Computed values

DFT (PBEsol) gives Pb2CdS2Se (P3m1) a calculated bandgap energy of 0.52 eV.
HSE12s gives SbInS3 (R3c) a volume per atom of 25.5 Å^3/atom.
DFT (PBEsol) gives Ba₃CaH₄N₄ (I4mm) a mean clamped-ion dielectric constant of 5.111 and an orientationally averaged refractive index in the long-wavelength limit of 2.261.
HSEsol predicts that CdCu₂SnTe₃Se (Cm) has a volume per atom of 27.9 Å^3/atom.
HSE06+D3(BJ) predicts that InSiS₃ (C2/m) has a calculated bandgap energy of 2.47 eV.
PET-MAD-S 1.6 (machine-learned potential) gives CaCd₂ZnTe₄ (I4̄) an enthalpy of formation of -0.83 eV atom⁻¹.
HSE06 hybrid DFT gives Cu₃Ge (I4/mmm) (remark: doubtful: it includes the strain energy of another functional's geometry) a ΔE (vs. Pm3̄m phase) of 2.63 meV/atom.
r2SCAN meta-GGA gives Li₅Zn₄ (P3̄m1) an average DOS within approximately ±0.2 eV of the Fermi level of 0.321 states/eV per atom.
r2SCAN meta-GGA predicts that L12 TaRh3 (Pm-3m) (-2.4% uniaxial strain along [001]) has a volume per atom of 14.3 Å^3/atom. As measured, unstrained TaRh3 (Pm-3m) has a volume of 14.38 Å³/atom (diffraction).
DFT (PBEsol) predicts that Fe₄Al₃ (I4/mmm) (+1.5% uniaxial strain along [001]) (remark: without LO-TO splitting) has a highest Γ-point phonon frequency of 370 cm-1.
DFT-LDA predicts that SnZrI₆ (R3̄) has a calculated lowest direct band-gap energy E_dir of 1.282 eV.
DFT (PBEsol) predicts that MnIr (Cmmm) (remark: not the ground state) has an average DOS within approximately ±0.2 eV of the Fermi level of 1.085 states/eV per atom, an average electron speed at the Fermi level of 2.906 10⁵ m/s, a spin polarization near the Fermi level of 11.20 % and a maximum local spin moment of 1.338 μB.
r2SCAN meta-GGA predicts that Zr5Co (P4/mmm) (+4.5% shear strain between [100] and [001]) has an average DOS within approximately ±0.2 eV of the Fermi level of 1.062 states/eV per atom, a strain energy per atom of 6.129 meV/atom and a σ_shear of 2.088 GPa.
HSE06+BSE gives CO₂ (C2) a lowest direct exciton binding energy of 1.619 eV, a first bright exciton energy E_X of 8.429 eV and a 589 nm refractive index with excitonic contributions included of 1.695. Experimentally, CO2 (solid, Pa-3) has a refractive index of 1.41 (at 589 nm).
PET-OMAD-S (machine-learned potential) predicts that MgPb₄SSe₄ (R3m) has a lowest optical phonon frequency at Γ (imaginary shown as negative) of -40.66 cm-1.
DFT (PBEsol) predicts that chalcopyrite CuAlSe₂ (+2.25% uniaxial strain along [110], other dimensions held) has a strain energy per atom of 3.886 meV/atom and a uniaxial stress (tension positive) of 2.563 GPa.
DFT (PBEsol) gives K₂AlInTe₄ (I4̄2m) (remark: without LO-TO splitting) a highest Γ-point phonon frequency of 296 cm-1.
HISS predicts that La₄Se₃O₄ (Amm2) (-0.8% biaxial strain in the (010) plane) has a calculated bandgap energy of 2.27 eV. When unstrained La4Se3O4 (Amm2) is measured, the band gap is 1.89 eV (diffuse reflectance).
r2SCAN meta-GGA gives phi-AgIn₂ (-3% biaxial strain in the (110) plane) an average DOS within approximately ±0.2 eV of the Fermi level of 0.366 states/eV per atom and an average in-plane stress (σ_xx + σ_yy)/2 (tensile > 0) of -1.759 GPa.
DFT (PBEsol) predicts that YNi₄Al (Cmmm) has an average DOS within approximately ±0.2 eV of the Fermi level of 0.560 states/eV per atom, an isotropic shear modulus μ (Hill approximation) of 74.34 GPa, a Hill-averaged Young's modulus of 192.1 GPa, an isotropic Poisson ratio (VRH) of 0.292, a longitudinal wave speed c_L in a polycrystal of 5.964 km/s and a transverse elastic wave velocity in the polycrystal of 3.232 km/s.
DFT-LDA gives Pb₂CaAsBr₂Cl (P4/mmm) (on the lattice of Pb2CaSbBr2Cl) (remark: without LO-TO splitting) a highest Γ-point phonon frequency of 146 cm-1.
HSE06 hybrid DFT predicts that Y₃CuSnS₇ (P6₃) (remark: without LO-TO splitting) has a highest Γ-point phonon frequency of 394 cm-1.
DFT (PBEsol) gives Ti₂NiGa (P4/mmm) (on the lattice of Sc2NiGa) a net magnetic moment μ of 0.23 Bohr magnetons per atom.
AFQMC predicts that Ba₂InAsO₆ (Fm3̄m) has an energy of cohesion of 4.923 eV atom⁻¹.